With DD-RSH-CAM, we obtain for CsInO4RbSc (P2/m) (cell parameters taken from CsRbTlInO4) a calculated smallest direct gap of 5.205 eV. Calculations on Pd4Se7Te (P3m1) with PET-OMAD-S (machine-learned potential) yield a transverse speed of sound in a polycrystal of 1.676 km/s and an elastic Debye temperature of 208.1 K. Calculations on AsPRh3 (I2_12_12_1) (+0.8% (100) biaxial strain) with PBEsol yield a lowest optical phonon at the zone centre (negative if imaginary) of -67.58 cm⁻¹. With HSE06, we obtain for Fe6Ge2Si (P-62m) (remark: doubtful: the run may have ended in a false, metastable or unconverged electronic or spin state) a lowest optical phonon at the zone centre (negative if imaginary) of -426.6 cm⁻¹. With PET-OMAD-S (machine-learned potential), we obtain for In2SnO5 (Cmcm) a volume of 14 Å³ per atom. Calculations on HfN3Nb2 (P-6m2) with PBEsol yield a bulk modulus of 317 GPa. Calculations on Mg2SeTe (P3m1) (pressure: 6 GPa) with r2SCAN yield a lowest optical phonon at the zone centre (negative if imaginary) of 39.57 cm⁻¹. With r²SCAN0, we obtain for BaBr4Sr3Te2 (Pm) a calculated band gap of 4.5 eV. Calculations on CoNiO2Te2 (P4mm) with PBEsol+U+SOC yield a magnetic moment of 0.6 μB per atom. With SevenNet-l3i5 (machine-learned potential), we obtain for Li2SrSiO4 (I-42m) a formation energy of -2.7 eV per atom. With PBEsol, we obtain for Ni2Ge (P-62m) a phonon-limited resistivity at 300 K of 14 μΩ cm. With HSE06, we obtain for InLuOS (Cmme) (remark: without LO-TO splitting) a highest zone-center phonon of 532 cm⁻¹. Calculations on AsAuSr (P6_3/mmc) with HSE06 (remark: without LO-TO splitting) yield a highest zone-center phonon of 152 cm⁻¹. With PET-MAD-S 1.6 (machine-learned potential), we obtain for BaCaO8W2 (I-4) a bulk modulus of 74 GPa. Calculations on Cu2MgSe4Si (Pmn2_1) with r2SCAN yield a lattice constant a of 7.954 Å, a lattice constant b of 6.782 Å, a lattice constant c of 6.514 Å, a density of 4.681 g/cm³ and a mean distance to the nearest neighbour of 2.357 Å. Experimentally, Cu2MgSe4Si (Pmn21) has a = 7.953, b = 6.797, c = 6.507 Å (293 K, diffraction, on the paper's own axes) and a density of 4.676 g/cm³ (orthorhombic, single crystal, calculated from X-ray cell). With LDA, we obtain for Al3Ga2InN6 (P3m1) (remark: doubtful: it includes the strain energy of another functional's geometry) a formation energy of -1.1 eV per atom. With SevenNet-0 (machine-learned potential), we obtain for NW2 (Pnnm) a formation energy of -0.3 eV per atom. In the lab, NW2 (Fm-3m) shows a formation enthalpy of -17.2 kcal/mol (298 K). With PBEsol, we obtain for TiPd2O6 (P-31m) (on the lattice of ZrPd2O6) (remark: doubtful) a mean electronic relative permittivity of 16.07 and a long-wavelength refractive index (mean over directions) of 4.009. Calculations on Mg3Zn2Se5 (R-3m) with r²SCANh yield a calculated band gap of 1.6 eV. With HSE06+D3(BJ), we obtain for TeCl (C2/m) a formation energy of -0.4 eV per atom. With optB88-vdW, we obtain for Al4Pb (I4/m) a lowest optical phonon at the zone centre (negative if imaginary) of 64.67 cm⁻¹. Calculations on Ga4Si3GeTe4 (Cm) with vdW-DF yield a formation energy of -0.2 eV per atom. With PBEsol, we obtain for chalcopyrite-type P2SiZn a volume of 19 Å³ per atom. With HISS, we obtain for Al3PdSr (I4mm) a bulk modulus of 73 GPa. With HSE06, we obtain for Ca2MnO6Zr (Fm-3m) (cell parameters taken from Sr2ZrMnO6) a mean distance to the nearest neighbour of 2.084 Å and a mean distance from the Ca site to its 12 nearest neighbours of 2.791 Å. Calculations on K3HCl2 (P-3m1) with LDA yield a mean electronic relative permittivity of 2.541, a long-wavelength refractive index (mean over directions) of 1.594 and a birefringence (extraordinary less ordinary index) of -0.004. With vdW-DF3-opt1, we obtain for MoNiTa2 (P4/mmm) a lowest optical phonon at the zone centre (negative if imaginary) of 94.58 cm⁻¹. With PBEsol, we obtain for BaCuGa2Zn (I-4m2) a lowest optical phonon at the zone centre (negative if imaginary) of 39.02 cm⁻¹. With LDA, we obtain for AgCaIS (R-3m) (remark: without LO-TO splitting) a highest zone-center phonon of 294 cm⁻¹. With PBEsol, we obtain for C2Ge3La2SiW4 (I4mm) a density of states within about 0.4 eV of the Fermi level of 0.456 states/eV per atom, a shear modulus (Hill average) of 111.9 GPa, a Young's modulus (Hill average) of 278.9 GPa, a highest zone-centre vibration of the computed cell of 740.7 cm⁻¹, an energy of mixing from LaW2Si2C and LaW2Ge2C in the P4/mmm structure of -2.164 meV/atom and a Poisson's ratio (Hill average) of 0.246. With MEAM (force field), we obtain for FeNi (Cmmm) a lowest optical phonon at the zone centre (negative if imaginary) of 168.7 cm⁻¹. Calculations on hexagonal diamond Si (P63/mmc) with LDA yield a volume of 20 Å³ per atom. As measured, Si (Fd-3m) has a volume of 20.02 Å³/atom (diffraction).